DFT results

[GGA-PBE] TaNbN2 in C2/m, under +4.5% shear between [001] and [010]: DOS within ~0.2 eV of EF = 0.362 states/eV per atom, strain energy Es = 10.64 meV per atom, τ = 6.893 GPa
[WC] fcc Ni: volume per atom = 10.4 Å^3/atom [lab value: volume 10.94 Å³/atom (293 K, diffraction)]
[SevenNet-0 (machine-learned potential)] CdCu3S4 in P3m1: lowest optical-branch frequency at the BZ center (negative for an imaginary mode) = 18.36 cm⁻¹
[LDA] AsNbO4 in Cmmm, in the SbNbO4 lattice: calculated band gap Eg = 0.97 eV
[GGA-PBEsol] HfZr4N5 in I4/m, uniaxially strained by -1.5% along [001], zero transverse strain: DOS within ~0.2 eV of EF = 0.309 states/eV per atom, strain energy Es = 5.630 meV per atom, σ_uniaxial (tensile > 0) = -10.17 GPa
[revTPSS] tetragonal PbTiO3 in P4mm, -1.6% biaxial strain in the (001) plane (remark: doubtful: it relaxed to a cell whose proportions differ from the given one's by over 8%): strain energy Es = 5.823 meV per atom, mean in-plane stress (negative in compression) = -4.351 GPa
[PET-OMat-S (machine-learned potential)] Fe6PtMn in P4/mmm (remark: without LO-TO splitting): top zone-centre optical mode = 292 cm⁻¹
[PET-OMat-S (machine-learned potential)] GeSiN2O in Cm, +3% biaxial strain in the (001) plane, other dimensions held: strain energy Es = 21.13 meV per atom, mean in-plane stress (negative in compression) = 8.690 GPa
[GGA-PBE] TiTa3NbC5 in Imm2, uniaxial [001] strain of -0.75%: cell parameter a = 3.163 Å, lattice parameter b = 4.447 Å, lattice constant c = 15.64 Å, ρ_calc = 11.23 g/cm3, ⟨dNN⟩ = 2.211 Å, smallest first-neighbour distance of tantalum = 2.206 Å
[GGA-PBE] Sc3Al2BN6 in P3m1: volume per atom = 11.9 Å^3/atom
[rev-vdW-DF2] BaO in P4/nmm (remark: doubtful: two programs disagree under rev-vdW-DF2): volume per atom = 20.1 Å^3/atom
[GGA-PBE] B20 FeSi: calculated minimum vertical band gap = 0.175 eV [lab value: smallest direct gap 0.08 eV (single crystal, 4.2 K, infrared reflectivity and THz spectroscopy)]
[MACE-MPA-0 (machine-learned potential)] Zr5C2N3 in R-3m: lowest optical-branch frequency at the BZ center (negative for an imaginary mode) = 99.28 cm⁻¹
[MEAM (force field)] δ-TiN, uniaxial [111] strain of -3.6% (remark: without LO-TO splitting): top zone-centre optical mode = 489 cm⁻¹
[PBE+D3(BJ)] Rb4PF in P-6m2 (remark: doubtful): lowest optical-branch frequency at the BZ center (negative for an imaginary mode) = -97.10 cm⁻¹
[GGA-PBEsol] O3-NaCoO2: volume per atom = 9.3 Å^3/atom
[MACE-MPA-0 (machine-learned potential)] zinc-blende SnC: volume per atom = 16.1 Å^3/atom
[LDA] Ca3CSe in Pm-3m: volume per atom = 22.4 Å^3/atom
[GGA-PBEsol] cubic SrTiO3: arithmetic mean of the Voigt and Reuss shear moduli = 117.4 GPa, E_Hill = 290.7 GPa, second-order elastic constant C11 = 348.6 GPa, second-order elastic constant C12 = 103.2 GPa, second-order elastic constant C44 = 114.0 GPa [lab value: shear modulus 117 GPa (perovskite, isotropic aggregate value), Young's modulus 267 GPa, C11 315.6 GPa (cubic, single crystal, 298 K), C12 102.5 GPa (cubic, single crystal), C44 123.6 GPa (cubic, single crystal)]
[r²SCAN] Ba2YInSe5 in Cmc21, (001) in-plane biaxial strain of -0.5%: volume per atom = 30.2 Å^3/atom [lab value: unstrained Ba2YInSe5 (Cmc21): volume 29.37 Å³/atom (153 K, diffraction)]
[GGA-PBEsol] Sn2GeSi5 in Cm, +1% uniaxial strain along [100]: volume per atom = 23.7 Å^3/atom
[SevenNet-l3i5 (machine-learned potential)] Sc2InN3 in Immm, uniaxial [100] strain of -1.2%: volume per atom = 12.0 Å^3/atom
[GGA-PBEsol] InAlPAs in Pmm2, +1% uniaxial strain along [100]: volume per atom = 24.1 Å^3/atom
[GGA-PBEsol] ZrSiCSn in P3m1, in the GeSiCSn lattice: DOS within ~0.4 eV of EF = 0.724 states/eV per atom